DFT results

[DFT (PBEsol)] WTiTe4, two-dimensional (2D) nanosheet: density of states within about 0.2 eV of the Fermi energy = 0.742 states/eV per atom
[DFT (LDA)] NaPb3 in P4/mmm, (110)-plane biaxial strain: -1.5%: average volume per atom = 26.5 Å³ per atom [observed: unstrained NaPb3 (Pm-3m): volume 28.93 Å³/atom (diffraction)]
[DFT (PBEsol)] Ti2NbMo3 in Cmmm, (001)-plane biaxial strain: -2.4%: average volume per atom = 15.4 Å³ per atom
[GFN1-xTB (tight binding)] In6P5As in Pm: Voigt–Reuss–Hill shear modulus = 20.52 GPa, VRH-averaged elastic modulus E = 55.73 GPa